We ran r2SCAN+D3(BJ) on WMoSe2Te2 (P-6m2) (-2.25% biaxial strain in the (0001) plane) (remark: doubtful) and found that its low-frequency dielectric constant is 15.2.
When Ca2MgO6Zn3 (R3) (-1% biaxial strain parallel to (0001)) is calculated with DFT-PBE, the strain along the (0001) plane normal is 1.000 %.
When GeLi8O6 (P63cm) (uniaxially strained by +1% along [1-100]) is calculated with DFT-PBEsol, the computed minimum direct energy gap is 3.620 eV.
We ran EAM (force field) on TaW3 (P2/m) and found that its minimum optical phonon frequency ω_min at the Γ point (imaginary modes negative) is 105.4 cm^-1.
We ran DFT-PBEsol on Ge2NbSi4Ta2 (C2) and found that its density of states N(E) averaged over approximately E_F ± 0.2 eV is 0.366 states/eV per atom.
We ran DFT-PBE on fcc Ag (uniaxially strained by +2.4% along [110]) (remark: doubtful: the differences between the cells may be largely numerical noise or rounding) and found that its density of states N(E) averaged over approximately E_F ± 0.2 eV is 0.279 states/eV per atom and its mean Fermi velocity ⟨v_F⟩ is 13.88 10⁵ m/s.
When Lu3Ru2 (P63/m) is calculated with PET-MAD-S 1.6 (machine-learned potential), the heat of formation is -0.29 eV atom⁻¹.
We ran DFT-r2SCAN on AlGa2P3 (P3m1) (same cell size and shape as AlGa2As3) and found that its ⟨d_NN⟩ is 2.454 Å and its ⟨d_NN⟩ (P site, 4-fold coordination) is 2.456 Å.
We ran PW91 on CdFe2O6Sr3 (C2/m) (+1.6% biaxial strain in (100), no Poisson relaxation) and found that its net magnetization is 0.59 μB/atom.
When Al2LaO6Y (Imm2) is calculated with MACE-MPA-0 (machine-learned potential), the cell volume per atom is 10.8 Å³ per atom.
When Ag2AuSb3 (Amm2) is calculated with PET-OMat-S (machine-learned potential), the minimum optical phonon frequency ω_min at the Γ point (imaginary modes negative) is -29.33 cm^-1.
When CoCuIn (P63/mmc) is calculated with DFT-PBEsol, the heat of formation is 0.16 eV atom⁻¹.
We ran DFT-PBE on CGeSiSn (Pmm2) (at p = 8 GPa) and found that its first-shell Ge bond distance (max.) is 2.649 Å and its volume change is -7.573 %.
We ran DFT-HSE06 on a 2D sheet of GaInTe2 and found that its computed E_g is 2.14 eV.
We ran PET-MAD-S 1.6 (machine-learned potential) on AlGa2InO6 (P-3m1) and found that its cell volume per atom is 10.6 Å³ per atom.
We ran PBE+U on Cd2CrMnO5 (Ima2) and found that its heat of formation is -1.64 eV atom⁻¹.
We ran rigid-ion Morse (force field) on BaO3Ti (Cmcm) (at p = 4 GPa) and found that its bulk modulus B_0 is 152 GPa. In experiments on BaO3Ti (P4mm) at ambient pressure, the bulk modulus is 174 GPa.
When CuO2Sc (P3m1) is calculated with DFT-r2SCAN (remark: doubtful), the hole effective mass m_h* harmonically averaged over directions is 6.492 mₑ.
We ran DFT-PBE on Fe7Co (P2/m) (+1.6% biaxial strain in the (100) plane, other dimensions held) and found that its computed E_g is 0.00 eV.
When Pd2Ni2SiGe3 (Pm) (-2% biaxial strain in the (001) plane) is calculated with MACE-MPA-0 (machine-learned potential), the E_strain is 6.763 meV atom⁻¹ and the mean in-plane stress σ_∥ (positive = tensile) is -3.804 GPa.
We ran DFT-PBEsol on BaS (P63/mmc) (started as NiAs type) and found that its low-frequency dielectric constant is 15.5. Measurements on BaS (Fm-3m) find a static permittivity of 11.3.
We ran DFT-PBE on cubic CTi and found that its cell volume per atom is 10.2 Å³ per atom. As measured, it has a volume of 10.13 Å³/atom (diffraction).
When GeO4Zr (I-4m2) (+1.5% biaxial strain parallel to (110)) is calculated with MACE-MPA-0+D3(BJ) (machine-learned potential), the E_strain is 3.833 meV atom⁻¹ and the mean in-plane stress σ_∥ (positive = tensile) is 3.157 GPa.
We ran DFT-PBEsol on AgCoGe2 (Pmn21) and found that its unit-cell edge length a is 3.372 Å, its b is 5.802 Å, its cell length c is 6.201 Å, its density is 8.541 g cm⁻³, its ⟨d_NN⟩ is 2.409 Å and its smallest first-neighbour distance of silver is 2.454 Å.
When NbVO5 (Cm) (-3.6% biaxial strain in the (001) plane, other dimensions held) is calculated with DFT-PBE, the m_e* is 1.36 mₑ.
We ran DFT-PBEsol on orthorhombic GeNi (Pnma) (uniaxially strained by +1.6% along [100]) and found that its density of states N(E) averaged over approximately E_F ± 0.2 eV is 0.302 states/eV per atom, its E_strain is 1.416 meV atom⁻¹ and its axial stress under uniaxial loading (tensile positive) is 2.257 GPa.
We ran vdW-DF-cx on O6Pb2TiZr (I4mm) and found that its cell volume per atom is 13.3 Å³ per atom.
We ran PBE+U on Cr6O16SSr4 (C2) and found that its unit-cell edge length a is 13.52 Å, its b is 10.22 Å, its cell length c is 9.602 Å and its ∠(a, c) of the conventional cell is 134.6 °.
When GaNbO6Pb2 (P4/mmm) is calculated with DFT-PBE, the hole effective mass m_h* harmonically averaged over directions is 0.463 mₑ.
We ran PBE+U on Cs2Mn4O7Zn2 (P42/mnm) and found that its heat of formation is -1.76 eV atom⁻¹.
We ran DFT-PBE on wurtzite GaN (+1.5% biaxial strain parallel to (0001)) and found that its m_e* is 0.14 mₑ. Experimentally, unstrained GaN (wurtzite, P63mc) has an electron mass of 0.23 m_e (infrared spectroscopy).
We ran DFT-PBEsol on LiGaO2 (R3m) and found that its density is 4.175 g cm⁻³, its ⟨d_NN⟩ is 1.837 Å, its unit-cell edge length a is 3.101 Å and its ⟨d_NN⟩ (Li site, 3-fold coordination) is 1.895 Å. When LiGaO2 (orthorhombic, class 2mm, Pna21) is measured, the density is 4.19 g/cm³.